| Formula | Symmetry | Case | experimental value | Functional | Remark | Result |
|---|---|---|---|---|---|---|
| rock-salt scandium monoselenide | Fm-3m | - | - | GGA-PBEsol | - | elastic constant C44 24.08 GPa; Poisson's ratio (Hill average) 0.292; longitudinal speed of sound in a polycrystal 5.366 km/s; transverse speed of sound in a polycrystal 2.906 km/s; elastic Debye temperature 357.5 K |
| trigonal Pt1 Ru2 | P-3m1 | - | - | PET-OMAD-S (machine-learned potential) | - | elastic constant C44 125.5 GPa; Poisson's ratio (Hill average) 0.276; longitudinal speed of sound in a polycrystal 5.642 km/s; transverse speed of sound in a polycrystal 3.137 km/s; elastic Debye temperature 432.5 K |
| tetragonal Ge1 Si1 Sn2 | P-4m2 | (001) biaxial strain, ε = +2.4% | - | GGA-PBEsol | - | elastic constant C44 42.39 GPa; energy relative to the unstrained cell 8.589 meV/atom; mean in-plane stress, positive in tension 2.050 GPa; Poisson's ratio (Hill average) 0.225; longitudinal speed of sound in a polycrystal 4.399 km/s; transverse speed of sound in a polycrystal 2.620 km/s |
| rock-salt titanium monoboride | Fm-3m | - | TiB (Pnma): Debye temperature 662 K (calorimetric, traces of TiB2, low-temperature specific heat) | optB88-vdW | - | elastic constant C44 46.23 GPa; Poisson's ratio (Hill average) 0.296; longitudinal speed of sound in a polycrystal 8.213 km/s; transverse speed of sound in a polycrystal 4.417 km/s; elastic Debye temperature 647.4 K |
| rock-salt silver chloride | - | 4 GPa | AgCl (rock salt, Fm-3m) at ambient pressure: Poisson's ratio 0.415 (293 K, Hill average of single-crystal constants, ultrasonic pulse); AgCl (rock-salt, Fm-3m) at ambient pressure: C44 6.16 GPa (single crystal, 300 K) | LDA | - | elastic constant C44 1.53 GPa; Poisson's ratio (Hill average) 0.454 |
| rhombohedral Nb1 Si2 Zr1 | R-3m | - | - | SevenNet-0 (machine-learned potential) | doubtful: it relaxed to a cell whose proportions differ from the given one's by over 8% | elastic constant C44 99.67 GPa; Poisson's ratio (Hill average) 0.382; longitudinal speed of sound in a polycrystal 5.882 km/s; transverse speed of sound in a polycrystal 2.570 km/s; elastic Debye temperature 329.4 K |
| HfMoN2 | P-6m2 | - | - | PET-OMAD-S (machine-learned potential) | - | elastic constant C44 131.5 GPa; Poisson's ratio (Hill average) 0.308; longitudinal speed of sound in a polycrystal 6.153 km/s; transverse speed of sound in a polycrystal 3.239 km/s; elastic Debye temperature 492.0 K |
| tetragonal Al5 Cu1 Ru1 W1 | P4/mmm | - | - | r²SCAN | - | elastic constant C44 117.4 GPa; Poisson's ratio (Hill average) 0.234; longitudinal speed of sound in a polycrystal 6.613 km/s; transverse speed of sound in a polycrystal 3.897 km/s; elastic Debye temperature 532.6 K |
| tetragonal Cu2 Pt1 Rh1 | I-4m2 | - | - | MACE-MPA-0 (machine-learned potential) | - | elastic constant C44 88.81 GPa; Poisson's ratio (Hill average) 0.344; longitudinal speed of sound in a polycrystal 4.459 km/s; transverse speed of sound in a polycrystal 2.174 km/s; elastic Debye temperature 305.2 K |
| trigonal In1 N2 Sc1 | P3m1 | - | - | PET-OMat-S (machine-learned potential) | - | elastic constant C44 57.24 GPa; Poisson's ratio (Hill average) 0.335; longitudinal speed of sound in a polycrystal 5.965 km/s; transverse speed of sound in a polycrystal 2.971 km/s; elastic Debye temperature 400.4 K |
| cubic Al2 Co1 Cu1 | Fm-3m | - | - | LDA | - | elastic constant C44 126.3 GPa; Poisson's ratio (Hill average) 0.316; longitudinal speed of sound in a polycrystal 6.590 km/s; transverse speed of sound in a polycrystal 3.417 km/s; elastic Debye temperature 502.3 K |
| zinc selenide | - | - | C44 39.2 GPa (zinc blende), Poisson's ratio 0.28 (zinc blende), longitudinal speed of sound 4.27 km/s (298 K), transverse speed of sound 2.46 km/s, Debye temperature 271 K | GGA-PBEsol | - | elastic constant C44 39.61 GPa; Poisson's ratio (Hill average) 0.309; longitudinal speed of sound in a polycrystal 4.396 km/s; transverse speed of sound in a polycrystal 2.312 km/s; elastic Debye temperature 273.4 K |
| rhombohedral N1 V1 W1 | R3m | - | - | SevenNet-l3i5 (machine-learned potential) | - | elastic constant C44 24.97 GPa; Poisson's ratio (Hill average) 0.428; longitudinal speed of sound in a polycrystal 5.095 km/s; transverse speed of sound in a polycrystal 1.804 km/s; elastic Debye temperature 270.8 K |
| Ti2CuAg | P4/mmm | - | - | EAM (force field) | - | elastic constant C44 58.77 GPa; Poisson's ratio (Hill average) 0.364; longitudinal speed of sound in a polycrystal 4.772 km/s; transverse speed of sound in a polycrystal 2.205 km/s; elastic Debye temperature 291.6 K |
| B2 MgAu | Pm-3m | - | - | LDA | - | elastic constant C44 73.59 GPa; Drude plasma energy (mean over directions) 9.047 eV; resistivity times mean free path, ρλ (mean over directions) 8.635 10⁻¹⁶ Ω m²; Poisson's ratio (Hill average) 0.331; longitudinal speed of sound in a polycrystal 3.893 km/s; transverse speed of sound in a polycrystal 1.956 km/s |
| fluorite-type AuGa2 | - | - | Debye temperature 192 K (calorimetric, specific heat at 1.4-4.2 K) | revPBE | - | elastic constant C44 23.25 GPa; Poisson's ratio (Hill average) 0.385; longitudinal speed of sound in a polycrystal 3.146 km/s; transverse speed of sound in a polycrystal 1.362 km/s; elastic Debye temperature 167.0 K |
| AgCuGa | P3m1 | - | - | PET-OMat-S (machine-learned potential) | - | elastic constant C44 21.09 GPa; Poisson's ratio (Hill average) 0.395; longitudinal speed of sound in a polycrystal 3.718 km/s; transverse speed of sound in a polycrystal 1.550 km/s; elastic Debye temperature 209.1 K |
| rhombohedral Ga1 N4 Sc1 Y2 | R-3m | - | - | PET-OMat-S (machine-learned potential) | - | elastic constant C44 66.19 GPa; Poisson's ratio (Hill average) 0.335; longitudinal speed of sound in a polycrystal 6.636 km/s; transverse speed of sound in a polycrystal 3.309 km/s; elastic Debye temperature 474.3 K |
| tetragonal niobium phosphide | I41md | - | C44 109 GPa (tetragonal non-centrosymmetric, single crystal, 77 K, ultrasound pulse-echo) | GGA-PBEsol | - | elastic constant C44 113.8 GPa; Poisson's ratio (Hill average) 0.257; longitudinal speed of sound in a polycrystal 7.388 km/s; transverse speed of sound in a polycrystal 4.224 km/s; elastic Debye temperature 559.9 K |
| hexagonal Ge1 Lu1 Pd1 | P63mc | - | - | MACE-MPA-0 (machine-learned potential) | - | elastic constant C44 44.06 GPa; Poisson's ratio (Hill average) 0.345; longitudinal speed of sound in a polycrystal 4.010 km/s; transverse speed of sound in a polycrystal 1.952 km/s; elastic Debye temperature 244.0 K |
| zinc-blende boron phosphide | F-43m | - | C44 160 GPa (zincblende, 298 K, Brillouin scattering), Poisson's ratio 0.19, Vickers hardness 33 GPa (indentation), Debye temperature 985 K | GGA-PBEsol | - | elastic constant C44 187.6 GPa; Poisson's ratio (Hill average) 0.135; Vickers hardness (empirical estimate) 24.66 GPa; longitudinal speed of sound in a polycrystal 11.35 km/s; transverse speed of sound in a polycrystal 7.372 km/s; elastic Debye temperature 1065 K |
| B2 RuTi | Pm-3m | - | - | GGA-PBEsol | - | elastic constant C44 93.36 GPa; Drude plasma energy (mean over directions) 4.970 eV; resistivity times mean free path, ρλ (mean over directions) 14.53 10⁻¹⁶ Ω m²; Poisson's ratio (Hill average) 0.287; longitudinal speed of sound in a polycrystal 6.682 km/s; transverse speed of sound in a polycrystal 3.655 km/s |
| rock-salt calcium selenide | Fm-3m | 4 GPa | - | GGA-PBEsol | - | elastic constant C44 27.67 GPa; Poisson's ratio (Hill average) 0.254; longitudinal speed of sound in a polycrystal 5.395 km/s; transverse speed of sound in a polycrystal 3.098 km/s; elastic Debye temperature 357.0 K |
| chalcopyrite CuTlSe2 | - | - | - | GGA-PBEsol | - | elastic constant C44 27.36 GPa; Poisson's ratio (Hill average) 0.349; longitudinal speed of sound in a polycrystal 3.409 km/s; transverse speed of sound in a polycrystal 1.641 km/s; elastic Debye temperature 187.5 K |
| Pd2GeSi | Pmm2 | - | - | MACE-MPA-0 (machine-learned potential) | - | elastic constant C44 52.15 GPa; Poisson's ratio (Hill average) 0.348; longitudinal speed of sound in a polycrystal 4.528 km/s; transverse speed of sound in a polycrystal 2.184 km/s; elastic Debye temperature 296.5 K |
| geikielite (magnesium titanate) | R-3 | - | longitudinal speed of sound 8.38 km/s (ilmenite structure, polycrystal), transverse speed of sound 4.49 km/s (ilmenite structure, polycrystal), Debye temperature 687 K (from elastic constants, from the density and sound velocities measured by Liebermann) | PET-OMAD-S (machine-learned potential) | - | elastic constant C44 81.68 GPa; Poisson's ratio (Hill average) 0.279; longitudinal speed of sound in a polycrystal 8.527 km/s; transverse speed of sound in a polycrystal 4.723 km/s; elastic Debye temperature 722.4 K |
| molybdenum | - | 5 GPa | Mo (Im-3m) at ambient pressure: C44 110 GPa (single crystal, 293 K, ultrasonic), Poisson's ratio 0.32, longitudinal speed of sound 6.29 km/s (293 K), transverse speed of sound 3.49 km/s, Debye temperature 460 K (calorimetric, natural isotopic composition) | GGA-PBE | - | elastic constant C44 106.4 GPa; Poisson's ratio (Hill average) 0.308; longitudinal speed of sound in a polycrystal 6.601 km/s; transverse speed of sound in a polycrystal 3.475 km/s; elastic Debye temperature 463.9 K |
| cubic rhenium trioxide | - | 10 GPa | ReO3 (ReO3 type, Pm-3m) at ambient pressure: C44 68 GPa (single crystal, 303 K, free vibration resonance), Debye temperature 544 K (single crystal, 78 K, from elastic constants); ReO3 (cubic, Pm-3m) at ambient pressure: Poisson's ratio 0.212 (300 K, Hill average from single-crystal elastic constants, ultrasonic pulse) | GGA-PBEsol | - | elastic constant C44 64.43 GPa; Poisson's ratio (Hill average) 0.304; longitudinal speed of sound in a polycrystal 8.037 km/s; transverse speed of sound in a polycrystal 4.264 km/s; elastic Debye temperature 605.1 K |
| LaZn | Pm-3m | - | - | GGA-PBEsol | - | elastic constant C44 39.36 GPa; Poisson's ratio (Hill average) 0.284; longitudinal speed of sound in a polycrystal 3.633 km/s; transverse speed of sound in a polycrystal 1.995 km/s; elastic Debye temperature 226.2 K |
| WMoAgAl5 | P4/mmm | - | - | PET-OMat-S (machine-learned potential) | - | elastic constant C44 85.90 GPa; Poisson's ratio (Hill average) 0.249; longitudinal speed of sound in a polycrystal 6.110 km/s; transverse speed of sound in a polycrystal 3.532 km/s; elastic Debye temperature 467.1 K |
| niobium | - | - | C44 28.7 GPa (single crystal, 300 K), Poisson's ratio 0.399 (bcc), longitudinal speed of sound 4.92 km/s (polycrystal, 293 K), transverse speed of sound 2.1 km/s (polycrystal, 293 K), Debye temperature 277 K (from elastic constants, T to 0 K) | GGA-PBEsol | - | elastic constant C44 13.96 GPa; Poisson's ratio (Hill average) 0.434; longitudinal speed of sound in a polycrystal 4.947 km/s; transverse speed of sound in a polycrystal 1.689 km/s; elastic Debye temperature 220.7 K |
| tetragonal Mg1 S2 Se1 Zn2 | I-4m2 | - | - | PET-OMat-S (machine-learned potential) | - | elastic constant C44 34.83 GPa; Poisson's ratio (Hill average) 0.309; longitudinal speed of sound in a polycrystal 5.044 km/s; transverse speed of sound in a polycrystal 2.652 km/s; elastic Debye temperature 313.7 K |